Simulation summary

r2SCAN gives Ba₂GeS₄ (P2₁/m) a modulus of elasticity in shear of 17 GPa and a Young's modulus E of 42 GPa.
r2SCAN predicts that Li2ZnGeTe4 (I-4) has a D_calc of 4.59 g cm⁻³, an E_compound − E_competing phases of -3 meV per atom and an E_coh per atom of 2.82 eV atom⁻¹.
r2SCAN predicts that Cs2O2 (Immm) has a ΔHf of -1.1 eV atom⁻¹. As measured, Cs2O2 (Immm) has a formation enthalpy of -120.5 kcal/mol.
HSE06+D3 predicts that Sr₂Ge (distrontium germanide) (Pnma) has a ΔHf of -0.7 eV atom⁻¹.
r2SCAN+rVV10 gives Ga₂GeSe(001) (P4̄m2) an E_surf of 0.9 J/m2.
r2SCAN predicts that Fe₂Ir (I4/mmm) has a volume per atom of 13 A^3/atom.
r2SCAN predicts that GdV₂O₄ (Pnma) has a modulus of elasticity in shear of 94 GPa and a Young's modulus E of 241 GPa.
r2SCAN+rVV10 gives Zr₃WN₆ (Ia3̄) a ΔHf of -1.4 eV atom⁻¹.
r2SCAN gives Ti₃InN(100) (Pm3̄m) an E_ads(H) from r2SCAN of -0.744 eV.
r2SCAN+rVV10 predicts that nickel in an interstitial position (Niᵢ) in Zn₄TeSe₃ (R3m) has a binding energy (BE) of one additional Ni atom of -1.72 eV, a relaxation volume Ω_rel of an interstitial nickel atom of 6.6 Å3 and a change in total cell magnetisation on addition of one nickel atom of 0.00 μ_B.
r2SCAN+rVV10 gives Sc6S5 (C2/m) a D_calc of 3.51 g cm⁻³, an E_compound − E_competing phases of 6 meV per atom, an E_coh per atom of 5.64 eV atom⁻¹ and a density of states at the Fermi level of 0.44 per eV per atom.
r2SCAN gives ZrMnGe (P-62m) a K0 of 119 GPa.
r2SCAN predicts that the (001) surface of Mn3Fe3Ga2 (Pmmm) has an E_surf of 1.9 J/m2.
r2SCAN predicts that TaCd8Zn7Si16P32 (I-4) has a volume per atom of 20 A^3/atom.
HSE06 predicts that Mg₁₄CdZnO₁₆ (P4/mmm) has a volume per atom of 10 A^3/atom.
r2SCAN gives beta-Zr (Im-3m) (no spin) a volume per atom of 23 A^3/atom. Experimentally, Zr (Im-3m) has a volume of 23.72 Å³/atom (diffraction).
r2SCAN+rVV10 predicts that Th₃GeTe₂ (Fddd) has a surface energy for the energetically favored orientation and termination of 0.83 J/m2 and an electron work function for the energetically most favorable surface orientation and termination of 3.32 eV.
RPA, on RPBE's structures gives NdAg₂Zn₃(0001) (P6/mmm) (sites: 1) a hydrogen adsorption energy in the random phase approximation of -0.10 eV, an adsorption energy of OH in the random phase approximation of -0.63 eV and an adsorption energy difference (H minus OH) in the random phase approximation of 0.53 eV.
r2SCAN+U predicts that RaCo₂V₂O₈ (I4₁/acd) has a volume per atom of 13 A^3/atom.
DD-r2SCANH with spin-orbit coupling gives Cs₃Ca₂Br₇ (I4/mmm) a calculated band gap of 7.2 eV.
the study of a defect (r2SCAN, against HSE06's band edges) gives zinc in an interstitial position (Znᵢ) in Bi₃InO₆ (R3̄) a defect formation energy for a midgap Fermi level, minimized over the allowed atomic chemical potentials of 1.50 eV and a formation energy of the interstitial with the Fermi level at midgap, referenced to the pure element of 0.37 eV.
r2SCAN gives K₂InBi(110) (Pbcm) an E_ads(H) from r2SCAN of 0.09 eV, an E_ads of OH (r2SCAN) of -0.88 eV and a ΔE(H*) − ΔE(OH*) computed with r2SCAN of 0.97 eV.
r2SCAN+U predicts that Cs₂MnF₄ (cesium tetrafluoromanganate(II)) (I4/mmm) has a D_calc of 4.76 g cm⁻³ and an E_compound − E_competing phases of -14 meV per atom.
r2SCAN gives a neutral palladium vacancy defect (Vac_Pd) in Mg₂Pd₅Pt₄ (P1̄) a vacancy-induced change in total magnetic moment of 0.00 μ_B.
r2SCAN gives cubic perovskite BaMoO₃(211) a WF of 3.3 eV.
r2SCAN, against HSE06's band edges predicts that potassium substituting for barium (K_Ba) in Ba₂Ta₂O₇ (Cmcm) has a position of the defect's donor level below E_CBM of 3.27 eV, an ionization energy of the deepest defect level, measured from the nearer band edge of 1.13 eV and a dopant acceptor ionisation energy from the valence-band edge of 1.13 eV.
r2SCAN+rVV10 predicts that LiNbO3-type PbZnO₃(101̄4) (remark: may be polar) has an E_surf of 1.4 J/m2.
r2SCAN gives La2Sn2SiO9 (C2/m) a ΔHf of -2.8 eV atom⁻¹.
r2SCAN predicts that Nd6OsO12 (R-3) has a ΔHf of -3.2 eV atom⁻¹.
r2SCAN+U gives Ca₃HfV₁₂O₃₂ (C2/m) a K0 of 80 GPa.
r2SCAN predicts that Ba₅Pd₂ (C2/c) has a net magnetization of 0.0 μB per atom.
r2SCAN gives TaNb₂Si₂(201) (P4/mbm) a WF of 4.5 eV.